Computed values

* alpha-tellurium dioxide: r²SCAN+D3(BJ) calculated energy gap 3.46 eV; vs observed: optical gap 3.5 eV
* cubic AgPdYCa (F-43m): r2SCAN E$_{form}$ -0.53 eV/atom
* tetragonal InY$_2$CaC (P4/mmm): SevenNet-0 (machine-learned potential) cell volume per atom 24.3 A^3/atom
* trigonal ZnSnS$_2$ (P-3m1): PBEsol E$_{form}$ -0.44 eV/atom
* rhombohedral InSi$_2$ (R-3m): MACE-MPA-0 (machine-learned potential) K$_0$ 38 GPa
* MgPb2SSe2 (P-3m1): r2SCAN cell volume per atom 25.5 A^3/atom
* Lu3ScB8 (P6/mmm): PET-OMat-S (machine-learned potential) K$_0$ 170 GPa
* monoclinic Ga$_2$InAlN$_2$As$_2$ (Pm): r2SCAN calculated smallest valence-to-conduction band gap at the same k-point 0.277 eV
* tetragonal NiPd$_2$Sc$_3$ (P4/mmm), -3% strain along the [110] axis, no transverse cell relaxation: PBEsol (remark: without LO-TO splitting) highest optical phonon frequency at Γ 255 1/cm
* rhombohedral Ag$_6$SrF$_8$ (R-3): r²SCAN-L (remark: doubtful: it includes the strain energy of another functional's geometry) E$_{form}$ -1.67 eV/atom
* tetragonal CaRbH$_2$F (P4/mmm): r2SCAN calculated smallest valence-to-conduction band gap at the same k-point 3.562 eV
* orthorhombic copper germanium selenide, +1% (010) biaxial strain: HSE12s (remark: doubtful) calculated energy gap 0.29 eV; vs observed: unstrained Cu2GeSe3 (Imm2): band gap 0.78 eV
* rocksaline MoMgN$_2$: PBEsol Hill-averaged shear modulus G$_H$ 198.4 GPa, Young's modulus (Voigt–Reuss–Hill average) 475.6 GPa, C$_{11}$ 566.7 GPa, C$_{12}$ 166.9 GPa, C$_{13}$ 93.63 GPa
* monoclinic Rb$_3$CsTe$_4$ (Pm): PBEsol hole effective mass m$_h$* harmonically averaged over directions 0.565 m0, Hill-averaged shear modulus G$_H$ 8.90 GPa, Young's modulus (Voigt–Reuss–Hill average) 22.18 GPa, maximum zone-centre vibrational frequency of the computational cell 159.3 1/cm, formation energy referenced to the Pbam phases of CsTe and RbTe 4.204 meV/atom, Poisson's ratio (Voigt–Reuss–Hill average) 0.246
* orthorhombic HfLiNO (Pmmn): PBEsol wavenumber of the lowest-lying optical phonon at the Brillouin zone centre (negative if imaginary) 103.2 1/cm, orientationally averaged electronic relative permittivity ε$_r$,∞ 6.125, mean long-wavelength refractive index 2.475
* cubic IrMoNbTi (F-43m): PBEsol C$_{44}$ 94.42 GPa, Poisson's ratio (Voigt–Reuss–Hill average) 0.298, longitudinal sound velocity v$_l$ (polycrystalline) 5.863 km/s, transverse acoustic velocity v$_T$ in polycrystalline form 3.146 km/s, elastic Debye temperature θ$_D$ 420.5 K